Simulation summary

r²SCAN+rVV10 gives In13Ga3Sb22 (P3m1) a density of 5.81 g/cm³, an energy above competing phases of 38 meV/atom, a cohesive energy of 2.89 eV/atom and a states at Fermi level of 0.06 per eV per atom. the study of a defect (r²SCAN+rVV10, along one configuration coordinate) gives a Ge substitutional on As in LiZnAsS4 (I-4) a room-temperature width of the acceptor's emission band of 0.45 eV and a defect's Huang-Rhys factor of 24.9. strained cells' stresses (r²SCAN+rVV10) predicts that Na3As (P63/mmc) (temperature: 300, carriers: electrons, doping: 19) has a longitudinal modulus, as AMSET was given it of 47 GPa. r²SCAN+U gives TiV2MoO10 (P4) a capacity on filling it with Li of 65 mAh/g. r²SCAN gives the (0 1 0) CrB-type YSi surface (remark: on (010), nearest to Si and Y) a barrier to splitting gaseous NH3 in r2SCAN of 0.02 eV, a barrier to splitting adsorbed NH3 in r2SCAN of 0.91 eV, a transition-state energy for splitting NH3 in r2SCAN of 0.02 eV and an energy of NH3's fragments side by side in r2SCAN of -1.27 eV. r²SCAN gives the (10-11) surface of Ba4RhPd3 (P-3m1) a work function of 2.30 eV. Experimentally, Nd2O3 (C-form, Ia-3) has an optical gap of 4.0 eV (film, 298 K, UV absorption edge). Experimentally, Nd2O3 (P-3m1) has a band gap of 4.8 eV (optical spectra). HSE06 predicts that Nd2O3 (R-3c) (remark: 4f levels left out) has a calculated least direct gap of 5.60 eV and a calculated band gap with spin-orbit coupling of 5.20 eV. r²SCAN+rVV10 predicts that YBi2Cu2O4 (I4/mmm) has a calculated band gap of 0.00 eV. r²SCAN+rVV10 predicts that Ga3Te2Se (Cmcm) has a magnetic moment of 0.00 μB per atom. r²SCAN gives the (80-1) surface of Cu4Mg4NiO9 (C2/m) an ionization energy of 4.64 eV. r²SCAN predicts that MgHfSe3 (P6322) has a density of 6.30 g/cm³, an energy above competing phases of 147 meV/atom and a cohesive energy of 4.51 eV/atom. r²SCAN gives the (0 2 1) TiW2O6 surface (P21/c) an ionization energy of 4.94 eV. r²SCAN gives the (0 2 -1) Ca3Ta2O8 surface (P-1) an ionization energy of 6.01 eV. HSE06 gives Li2GeSe3 (Cmc21) a calculated least direct gap of 2.89 eV and a calculated band gap with spin-orbit coupling of 2.48 eV. r²SCAN, with faces that a learned potential relaxed and DFT didn't gives LaPt (Cmcm) (face: (0 1 0)) a formation energy of a 5 nm particle, from slabs that a learned potential relaxed and DFT didn't of -1.027 eV per atom. r²SCAN predicts that Sn4SbTe2 (R-3m) has a volume of 32.4 Å³ per atom. vdW-DF3-opt2 predicts that the (0 0 1) TaNbS surface (P4/nmm) has a surface energy of 0.39 J/m². r²SCAN predicts that Fe3Ga2Te2 (C2/m) has a calculated band gap of 0.00 eV. r²SCAN predicts that Ir5Pt6Cu4 (P-3m1) has a formation energy of -0.09 eV per atom. HSE06 predicts that MgZnAlO2(BO3) (Pbam) has a bulk modulus in HSE06 of 186 GPa, a shear modulus in HSE06 of 89 GPa and a Young's modulus in HSE06 of 231 GPa. r²SCAN gives HfCd (P4/nmm) a density of 11.29 g/cm³, an energy above competing phases of 22 meV/atom, a cohesive energy of 3.79 eV/atom and a states at Fermi level of 0.47 per eV per atom. r²SCAN+rVV10 gives In3SbTe2 (P3m1) a calculated band gap of 0.23 eV. HSE06 predicts that CdAl2SiAs4 (I-4) has a calculated least direct gap of 1.63 eV and a calculated band gap with spin-orbit coupling of 1.53 eV. Measurements on Ti2CN (alloy, Fm-3m) find a Young's modulus of 430 GPa (sound velocity). r²SCAN predicts that Ti2CN (Pmma) has a shear modulus of 213 GPa and a Young's modulus of 511 GPa. r²SCAN predicts that ZnGeP2 (P-42c) has a magnetic moment of 0.00 μB per atom. RPBE predicts that the (103) surface of Na3Sr2TaO6 (Fddd) has an adsorption energy of H by RPBE of 0.31 eV. r²SCAN+rVV10 gives CrV5F24 (P-1) (remark: the magnetic order is undecided) a largest atomic moment of 1.61 μB, a magnetisation of 0.10 T and a lead of parallel spins over the best other order of -4 meV per magnetic atom. r²SCAN predicts that Mn3Pt4Al (P4/mmm) has a bulk modulus of 184 GPa. r²SCAN predicts that Y3Ru (Pnma) has a density of 5.69 g/cm³, an energy above competing phases of -11 meV/atom, a cohesive energy of 4.96 eV/atom and a states at Fermi level of 0.65 per eV per atom. r²SCAN gives Na2Ca4(O2)5 (P21/c) a magnetic moment of 0.00 μB per atom. r²SCAN predicts that Lu3Cu5In2O10 (C2/m) has a formation energy of -2.05 eV per atom. r²SCAN gives Nb7Pd4Pt12Au4 (C2/m) a bulk modulus of 236 GPa.